DFT results

MACE-MPA-0 (machine-learned potential) predicts that Ge5S2Se2Te (space group Cm) (remark: doubtful: it relaxed to a cell whose proportions differ from the given one's by over 8%) has a bulk modulus of 24 GPa.
r2SCAN meta-GGA predicts that a neutral Co-on-Fe antisite defect (Co_Fe) (next to 8 Fe) in intermetallic Fe5Co2Ni (space group #139) (supercell of 32 atoms) has a density of states within about 0.4 eV of the Fermi level of 0.628 states/eV per atom, a spin polarisation near the Fermi level of -56.14 %, a net spin moment of the cell of 73.61 μB and a largest spin moment on one atom of 2.961 μB.
r2SCAN meta-GGA gives a neutral O vacancy (V_O) (next to 2 Co and 1 Ni) in cobalt nickel oxide (Co3Ni2O8) (space group #12) (pure-element reservoirs, 26-atom supercell) a defect formation energy of 2.4 eV.
r2SCAN meta-GGA gives La8Sb2Se5S (space group #69) (two solute atoms near each other) a shortest distance between the two S atoms of 4.349 Å.
HSE03 predicts that the (010) surface of intermetallic NbRh (space group #11) (9.1 Å thick layer) has a work function of 4.5 eV.
optPBE-vdW gives ordered Ta0.6Nb0.4C (space group #71) (remark: doubtful: it includes the strain energy of another functional's geometry) an energy of formation of -0.7 eV/atom.
AK13 gives magnesium tin oxide (Mg2Sn3O8) (space group #12) (remark: doubtful) a hole mass (harmonic mean over directions) of 2.592 m_e.
HSE06 hybrid DFT predicts that the (11-20) surface of tantalum ruthenium nickel silicide (Ta2RuNiSi2) (space group #160) (8.1 Å thick layer) has a computed smallest direct gap of 0.186 eV.
DFT-LDA predicts that Sc10Sb3As5Se2 (space group #6) has a density of states within about 0.4 eV of the Fermi level of 0.310 states/eV per atom.
MACE-MPA-0+D3(BJ) (machine-learned potential) predicts that the (010) surface of indium aluminum phosphide (InAl2P3) (space group #9) (5.9 Å thick layer) has a surface energy of 1.0 J/m2.
HSE06 hybrid DFT gives substitutional Sc on the Pd site (Sc_Pd) (4-fold site) in palladium silicide (Pd2Si) (space group #157) (site fraction 1/18) (remark: doubtful: it includes the strain energy of another functional's geometry) a substitution energy of 0.9 eV.
r2SCAN meta-GGA predicts that substitutional Ag on the Pd site (Ag_Pd) in strontium magnesium palladium germanide (SrMgPdGe2) (space group #119) (site fraction 1/5) has a substitution energy of 0.7 eV.
r²SCAN+D3(BJ) predicts that substitutional Ge on the Ga site (Ge_Ga) in GaBiTeO6 (space group #149) (site fraction 1/6) has a computed widest gap near the Fermi level of 2.670 eV and a computed gap between filled and empty levels of 0.000 eV. When undoped GaBiTeO6 (P312) is measured, the band gap is 3.49 eV (298 K, UV-vis diffuse reflectance).
r²SCAN+D3(BJ) predicts that an isolated sheet of Y2CI2 (space group #166) (N = 2 layers) has a computed band gap of 0.8 eV.
WC predicts that a neutral P-on-Al antisite defect (P_Al) in AlIn3N2P2 (space group #25) (pure-element reservoirs, 32-atom supercell) (remark: doubtful: it includes the strain energy of another functional's geometry) has a defect formation energy of 1.7 eV.
DFT (PBEsol) predicts that the (10-10) surface of magnesium lead sulfide (MgPb3S4) (space group #166) (5.8 Å thick layer) has an electron affinity of 4.6 eV.
r2SCAN meta-GGA gives substitutional W on the vanadium site (W_V) in A15 V3Ge (site fraction 1/24) a lattice constant a of 4.746 Å, a mean distance from the doped site to its 14 nearest neighbours of 2.770 Å and a change in volume per atom of 0.639 %.
rev-vdW-DF2 gives TiMoSe2Te2 (space group C2/m) a density of states within about 0.4 eV of the Fermi level of 0.721 states/eV per atom.
DFT (PBEsol) predicts that the (110) surface of intermetallic Fe2CoPtNi2 (space group #99) (5.5 Å thick layer) has a surface energy of 2.5 J/m2.
rVV10 gives an isolated sheet of zirconium tin selenide (ZrSnSe4) (space group #36) (1L) a mean electron mass of 0.55 m_e.
r2SCAN meta-GGA predicts that substitutional Si on the Ge site (Si_Ge) in titanium ruthenium germanide (TiRuGe) (space group #62) (site fraction 1/8) has a density of states within about 0.4 eV of the Fermi level of 0.458 states/eV per atom.
HISS gives substitutional Bi on the Zr site (Bi_Zr) in cubic ZrMgF6 (site fraction 1/4) a computed widest gap near the Fermi level of 5.054 eV, a computed gap between filled and empty levels of 1.992 eV, a net spin moment of the cell of 1 μB and a largest spin moment on one atom of 0.241 μB.
vdW-DF2 gives intermetallic Co2CuSn4 (space group #12) a density of states within about 0.4 eV of the Fermi level of 0.613 states/eV per atom.
HSE06 hybrid DFT gives substitutional Pd on the Cu site (Pd_Cu) (next to 6 Hf and 3 Zn) in intermetallic HfCuZn (space group #157) (site fraction 1/9) a density of states within about 0.4 eV of the Fermi level of 0.462 states/eV per atom.